WTaTe4 (P-6m2, #187) by DFT (LDA) → N(E) within ~0.2 eV of EF 0.555 states/eV per atom
RuFeGa2 (P4/mmm), at 6 GPa by DFT-PBE (remark: doubtful) → net magnetization 0.3 μB per atom
Ti2SSe2Te (P3m1, #156) by rev-vdW-DF2 → cell volume per atom 23 A^3/atom
CuCo5Te8 (F-43m, #216) by PET-OMat-S (machine-learned potential) (remark: without LO-TO splitting) → highest Γ-point phonon frequency 234 cm^-1
β-Sn3N4 (P63/m) by PET-OMAD-S (machine-learned potential) → cell volume per atom 17 A^3/atom
CoCu (Pmm2, #25), biaxially strained by +1.5% in the (001) plane, cell otherwise fixed by DFT-PBE → N(E) within ~0.2 eV of EF 1.092 states/eV per atom, spin polarization near EF -69.16 %, largest on-site spin moment 1.618 μB
La2Ag3Pd3Al4 (Amm2), -0.8% biaxial strain in the (100) plane by DFT-PBE → N(E) within ~0.4 eV of EF 0.527 states/eV per atom, strain energy 1.160 meV/atom, mean in-plane normal stress in the tension-positive convention -1.215 GPa
EuAl2Si2 (P-3m1, #164), +0.5% axial strain in the [0001] direction by PET-OMat-S (machine-learned potential) → cell volume per atom 22 A^3/atom [measured: unstrained EuAl2Si2 (P-3m1): volume = 21.98 Å³/atom (293 K, diffraction)]
Ge3Si (R3m, #160) by DFT-PBE → unit-cell parameter a 4.013 Å, lattice constant c 19.66 Å, ρ_calc 4.470 g/cm³, mean nearest-neighbor separation 2.440 Å
SnGeO2 (P4/nmm, #129) by PBE0@PBE → theoretical direct gap Eg,dir 2.150 eV
PbPt2O3 (Cmmm, #65) by DFT (LDA) → formation energy -0.5 eV atom⁻¹
Sn2P (I41/amd), +0.75% biaxial strain in the (001) plane by DFT-PBE → N(E) within ~0.2 eV of EF 0.402 states/eV per atom, strain energy 0.953 meV/atom, mean in-plane normal stress in the tension-positive convention 0.834 GPa